First-principles data

## monoclinic ordered PbHf0.75Ti0.25O3 (#6)
DFT-r2SCAN results
r2SCAN-calculated ε_inf: 5.59

## Sc2AsTe (R-3m)
the Boltzmann equation for a metal (on r²SCAN's electron-phonon coupling, with PBEsol's spin-orbit correction) results
r2SCAN electron mean free path at 300 K, including any spin-orbit correction: 7.7 nm
phonon-limited electrical resistivity at 300 K: 24.43 μΩ-cm
r2SCAN square-wire resistivity ρ (w = 8 nm, T = 300 K, any SOC correction included): 36.8 μΩ-cm
electron transport relaxation time τtr at 300 K (Drude model, r2SCAN, incl. any SOC correction): 14.3 fs
resistivity anisotropy ρ_max/ρ_min (r2SCAN, with any spin-orbit correction): 2.39
electrical resistivity due to phonon scattering at 300 K in the direction of highest conductivity (r²SCAN plus any spin-orbit coupling correction): 19.70 μΩ-cm

## HfAuSn (F-43m)
Meep, on r²SCAN results
dense L/S contrast of the mask: 93.0 %
mask ΔBF between two pitches: 12.4 nm

## tetragonal ordered Mg0.25Hg0.25Cd0.5S (#121)
Boltzmann equation in r²SCAN+rVV10 results
fraction of the phonon thermal conductivity carried by interband tunneling at 300 K (r2SCAN BTE): 5.27 %
ratio of maximum to minimum directional lattice thermal conductivity at 300 K from the Boltzmann transport equation with the r2SCAN functional: 1.28
worst-direction phonon thermal conductivity kph at 300 K (Boltzmann transport, r2SCAN): 1.64 W/m-K
mean relative phonon linewidth at 300 K (BTE, r2SCAN): 1.91 %
average κL at 300 K (BTE, r2SCAN): 1.95 W/m-K

## rhombohedral RbKAs (#166), (0001) surface
DFT-r2SCAN results
IP: 1.43 eV

## tetragonal Be2SiTe4 (#82)
r²SCAN+rVV10 results
mean atomic volume: 25.9 Å³ per atom

## monoclinic FeSbTe (#14), (11-1) surface
DFT-r2SCAN results
γ_surf: 0.73 J m⁻²

## rhombohedral KPt2O3 (#166)
r²SCAN with the gap of HSE06, with independent particles results
optical constant k of the film at 193 nm: 1.19
refractive index n of the film at 193 nm: 1.75

## tetragonal Sc2Ni2GeTe (#122)
DFT-r2SCAN results
calculated smallest direct gap: 0.42 eV

## Ni3ZnAlGe5 (Immm)
r²SCAN, quasi-harmonic to first order results
r²SCAN orientation-averaged coefficient of linear thermal expansion at 300 K: 15.1 ppm/°C
average linear thermal expansion coefficient from 300 to 1000 K calculated with r2SCAN: 15.9 ppm/°C
r2SCAN Grüneisen parameter γ at 300 K: 1.99
constant-volume thermal pressure coefficient at 300 K from the r2SCAN functional: 5.29 MPa/K

## orthorhombic TlBa2LaTi4O12 (#38)
DFT-r2SCAN results
D_calc: 6.46 g cm⁻³
cohesive energy: 6.37 eV/atom

## monoclinic LiCuAsP3 (#7)
r²SCAN+rVV10 results
formation energy: -0.26 eV/atom

## Ba2WO4 (I4/mmm)
DFT-r2SCAN results
formation energy: -2.66 eV/atom

## monoclinic ZnSi3ON4 (#12)
DFT-r2SCAN results
formation energy: -1.36 eV/atom

## tetragonal RbCuGeS3 (#103)
DFT-HSE06 results
formation energy: -0.73 eV/atom

## rhombohedral Fe7Ga5Al19 (#148)
DD-r²SCANH with spin-orbit coupling results
energy by which the lowest direct gap exceeds the band gap with the DD-r2SCANH functional: 0.26 eV

## MgZnO2 (P63/mmc)
DFT-r2SCAN results
formation energy: -2.04 eV/atom

## trigonal NaFe2PtO4 (#164)
r²SCAN+U results
maximum magnetic moment on an individual atom: 3.98 Bohr magnetons
magnetization: 0.00 T
absolute DOS spin polarization at EF: 0.00 %
FM stabilisation energy against the most favourable competing order: -12 meV per magnetic atom

## rhombohedral ordered Ga0.2Al0.8 (#166)
revTPSS results
mean atomic volume: 16.2 Å³ per atom

## rhombohedral LuInS2 (#166)
DFT-HSE06 results
calculated electronic band gap: 1.25 eV

## Sn3Ge4Si (P-43m), temperature: 300
r²SCAN+rVV10 results
phonon thermal conductivity along the c axis at 300 K from r2SCAN Boltzmann transport calculations: 26.42 W/m-K

## rhombohedral AgBiSe2 (R-3m)
r²SCAN+rVV10 results
mean atomic volume: 24.4 Å³ per atom
experiment: volume 24.77 Å³/atom (diffraction)

## realgar (As4S4)
r²SCAN+rVV10 results
decomposition energy (negative if stable): -11 meV atom⁻¹
cohesive energy: 3.23 eV/atom

## orthorhombic CaSc2Se3 (#71)
DFT-PBEsol results
B0: 76 GPa